Experimentally, Sb2Te3 (R-3m) has a volume of 31.97 Å³/atom (302 K, diffraction). At the rev-vdW-DF2 level, Sb2Te3 (antimony(III) telluride) (C2/m) shows a cell volume per atom of 32.5 Å³/atom. According to r2SCAN meta-GGA, Pd7Au2O10 (1 1 2) (P-1) has a work function Φ of 5.40 eV.